DFT results

Within PET-OMAD-S (machine-learned potential), As(Ge) in Sn₅Ge₃ (space group P4̄3m, #215) (on 1 of 12 sublattice sites) is found to have a substitution energy E_sub of -0.05 eV.
Within DFT (PBEsol), a sheet of 2H-WTe₂ (2L) is found to have an electron affinity χ of 3.68 eV.
Within PET-OMat-S+D3(BJ) (machine-learned potential), NbLaN₂Cl₂ (space group R3m, #160) is found to have a bulk modulus K of 46 GPa.
Te(As) in Al₂AsSb (space group P4̄m2, #115) (on 1 of 8 sublattice sites) was studied in DFT (PBEsol), where its substitution energy E_sub equals 0.88 eV.
Within vdW-DF, neutral V(Mo) (site 1 of 3) in Mo₃WS₈ (space group Pmm2, #25) (cell size N_atoms = 24) (remark: doubtful: the moment doesn't fit the electron count, so bands are partly filled on this k-mesh) is found to have a net spin magnetic moment per cell of 1.843 μB and a largest atomic spin magnetic moment of 0.269 μB.
The (112̄0) surface of rhombohedral NbLiO₃ (space group R3c, #161) (10.4-Å-thick slab) was studied in SevenNet-l3i5 (machine-learned potential), where its surface energy σ equals 0.91 J/m2.
The (010) surface of Fe5Co (space group Cmmm) (6.0 Å film) was studied in DFT (PBEsol), where its surface energy σ equals 2.88 J/m2.
The (100) surface of Rb₄PCl (space group Pmn2₁, #31) (5.3-Å-thick slab) was studied in PET-OMat-S (machine-learned potential), where its surface energy σ equals 0.07 J/m2.
The (0001) surface of beta-Si₃N₄ (7.3-Å-thick slab) was studied in DFT-LDA (remark: doubtful: it includes the strain energy of another functional's geometry), where its surface energy σ equals 3.23 J/m2. In the lab, Si3N4 (phase not stated) shows a mean surface energy of 1.8 J/m² (clean powder surface).
Within HSE06@PBE, the (112̄0) surface of GeSi₅ (space group P3m1, #156) (H-capped slab of thickness 5.8 Å) is found to have an ionization potential of 5.21 eV.
Within DFT (r2SCAN), F(S) (site 2 of 3) in Sn₃TiS₄Se₄ (space group Cm, #8) (on 1 of 8 sublattice sites) is found to have a calculated maximum bandgap in the neighbourhood of the Fermi energy of 0.349 eV and a calculated HOMO-LUMO energy gap ΔE_HL of 0.000 eV.
Within MS2, Ru2Co2Pt3Ge2Si2 (space group P3m1) is found to have a mean density of states in a window of roughly ±0.4 eV centred on E_F of 0.490 states/eV per atom, a spin polarization ratio near the Fermi energy of -2.59 % and a largest atomic spin magnetic moment of 1.757 μB.
Within BLYP, LiNaCl₂ (space group P4/mmm, #123) is found to have an ε_∞ (isotropic average) of 2.669, a direction-averaged n(0) of 1.634 and a birefringence n_∥ − n_⊥ relative to the optic axis of 0.000.
Within revPBE+D3, a sheet of β-GaSe (2L) is found to have an ionization potential of 5.33 eV. In the lab, GaSe (phase not stated) shows an ionisation energy of 5.4 eV.
The (001) surface of rock-salt InN (space group Fm-3m) (9.3 Å film) was studied in DFT (r2SCAN), where its surface energy σ equals 0.99 J/m2.
The (110) surface of B2 MoTa (9.0-Å-thick slab) was studied in DFT (PBE), where its mean density of states in a window of roughly ±0.2 eV centred on E_F equals 0.800 states/eV per atom.
pyrite-type PdSe₂ was studied in MACE-MPA-0 (machine-learned potential), where its cell volume per atom equals 20.4 Å³/atom. Experimentally, PdSe2 (Pbca) has a volume of 21.20 Å³/atom (diffraction).
Within hybrid DFT (HSE06), the (100) surface of Cs₂FI (space group P4/mbm, #127) (17.4-Å-thick slab) is found to have a calculated direct gap E_g,dir of 3.162 eV.
Within DFT (PBEsol), TiZr₅O₆ (space group P6̄, #174) is found to have a calculated energy gap of 0.00 eV.
Within DFT (PBEsol), Zn(Hg) (site 2 of 2) in edgarbaileyite (Hg₆Si₂O₇) (on 1 of 12 sublattice sites) is found to have a substitution energy E_sub of -0.73 eV.
Within DFT (r2SCAN), Nb is found to have a calculated energy gap of 0.00 eV. Measurements on Nb (Im-3m) find a band gap of 0 eV (a metal, no gap).
Ce(In) (site 3 of 3) in GaIn₃O₆ (space group R3, #146) (with 16.7% cerium) was studied in LAK (remark: doubtful: the moment doesn't fit the electron count, so bands are partly filled on this k-mesh), where its calculated maximum bandgap in the neighbourhood of the Fermi energy equals 2.095 eV and its calculated HOMO-LUMO energy gap ΔE_HL equals 0.000 eV.
Within DFT (PBE), Bi(Se) in Cd₂Mg₂SeTe₃ (space group Amm2, #38) (on 1 of 4 sublattice sites) is found to have a calculated maximum bandgap in the neighbourhood of the Fermi energy of 0.597 eV and a calculated HOMO-LUMO energy gap ΔE_HL of 0.000 eV.
Fe₃Y (space group R3̄m, #166) was studied in DFT (PBE), where its cell volume per atom equals 15.1 Å³/atom.
Neutral Ru(Sb) in marcasite-type RuSb₂ (cell size N_atoms = 24) was studied in DFT (r2SCAN), where its average outward movement of the atoms coordinating the defect site equals -0.135 angstrom and its largest displacement magnitude among host-lattice atoms equals 0.223 angstrom.
Within DFT (PBEsol), a sheet of WTiNaO₄ is found to have a mean density of states in a window of roughly ±0.4 eV centred on E_F of 0.402 states/eV per atom and a largest atomic spin magnetic moment of 0.349 μB.
F(O) in montroydite (HgO) (space group Pnma, #62) (on 1 of 16 sublattice sites) was studied in SevenNet-l3i5+D3(BJ) (machine-learned potential), where its substitution energy E_sub equals -0.92 eV.
In₂O₃ (space group Pbcn, #60) was studied in DFT-LDA, where its calculated maximum bandgap in the neighbourhood of the Fermi energy equals 1.082 eV and its calculated HOMO-LUMO energy gap ΔE_HL equals 1.082 eV. In experiments on In2O3 (bixbyite), the optical gap is 3.7 eV (onset of strong direct absorption, not the fundamental gap, optical absorption).
Within DFT (r2SCAN), the (010) surface of MgGeP₂ (space group Pna2₁, #33) (4.1-Å-thick slab) is found to have an average nearest-neighbor distance ⟨d_NN⟩ of 2.279 angstrom, a slab thickness d between the centres of the outermost atoms of 2.878 angstrom and a smallest interatomic separation of 2.189 angstrom.
Within PBE+D3, neutral V(Sn) in rutile SnO₂ (space group P4₂/mnm, #136) (cell size N_atoms = 24) is found to have a net spin magnetic moment per cell of 4 μB and a largest atomic spin magnetic moment of 0.677 μB.
Within DFT-LDA, β-brass (CuZn) (space group Pm-3m) (remark: doubtful: it includes the strain energy of another functional's geometry) is found to have a ΔH_f of -0.07 eV/atom. Experimentally, CuZn (Pm-3m) has a formation enthalpy of -0.124 eV/atom.
Within HSE06@PBE, the (110) surface of chalcopyrite ZnGeP₂ (5.8-Å-thick slab) is found to have an electron affinity χ of 4.97 eV. Experimentally, ZnGeP2 (I-42d) has an electron affinity of 3.5 eV.